Calculated properties

Crystal, Space group, System, lab value, Method, Calculated E_gap [eV]
WMo3O8, Pmm2, -, -, HSE06@PBE, 1.28
Sn3Na, "Pm-3m, No. 221", -, -, DFT (r2SCAN), 0.00
titanium dioxide, "Pnma, No. 62", -, TiO2 (phase not stated): band gap 3.03 eV (300 K), hybrid DFT (HSE06), 4.80
CdPbSeTe, "R3m, No. 160", "biaxial ε_∥ = -1.5%, (0001) plane", -, hybrid DFT (HSE06), 0.40
Al2GaN3, "P3m1, No. 156", -, "Al2GaN3 (alloy, P63mc): band gap 4.87 eV (film, optical transmittance and reflectance)", DFT-PBE, 3.22
HgCdSTe, "P3m1, No. 156", -, -, LDA (VWN), 0.00
sodium iodide, "Fm-3m, No. 225", 4 GPa, NaI (Fm-3m) at ambient pressure: band gap 5.9 eV, DFT (r2SCAN), 5.04
stishovite (silica), "P4_2/mnm, No. 136", -, "optical gap 8.75 eV (single crystal, 290 K, optical absorption threshold)", PBE+D3(BJ), 5.20